According to r²SCAN+U, orthorhombic barium manganese oxide Ba6Mn5O16 (Cmce) has a closest Mn–O contact distance of 1.81 angstrom and a closest Ba–O contact distance of 2.65 angstrom.

At the r²SCAN+rVV10 level, the 121Sb Mössbauer spectrum of Fr4FeSbCl12 (P4/mmm) shows a Sb Mössbauer shift δ (w.r.t. InSb) of 4.55 mm/s, a signed quadrupole coupling constant (QCC) of Sb of 0.22 mm/s, an electric field gradient V_zz at Sb of -0.50 ×10²¹ V/m² and a η_Q(Sb) of 0.00.

At the r2SCAN meta-GGA level, tetragonal intermetallic MgIr4Ga3 (P4/mmm) shows a stiffness coefficient c11 of 381 GPa, a stiffness coefficient c12 of 150 GPa, a stiffness coefficient c13 of 157 GPa, a stiffness coefficient c33 of 357 GPa, a stiffness coefficient c44 of 113 GPa and a stiffness coefficient c66 of 106 GPa.

In experiments on ZrCo (Pm-3m), the formation enthalpy is -71.6 kJ/mol (298 K, direct synthesis calorimetry). According to r2SCAN meta-GGA, orthorhombic intermetallic ZrCo (Pnma) has a ΔH_f of -0.20 eV atom⁻¹.

At the r²SCAN+rVV10 level, CsPdH (Cmcm) shows a ΔH_f of -0.28 eV atom⁻¹.

According to r²SCAN+rVV10, tetragonal As3 Ba6 O2 (I4/mmm) has a mean atomic volume of 32.0 Å^3/atom.

At the HSE06 hybrid DFT level, monoclinic calcium lutetium aluminum oxide CaLuAl3O7 (P21) shows a computed smallest direct gap of 5.99 eV and a computed E_g (with SOC) of 5.78 eV.

According to r2SCAN meta-GGA, tetragonal lanthanum platinum gallium arsenide La2Pt4GaAs3 (P-4m2) has a real part of the relative permittivity at 633 nm of 2.3 and an imaginary part of the dielectric function at 633 nm of 17.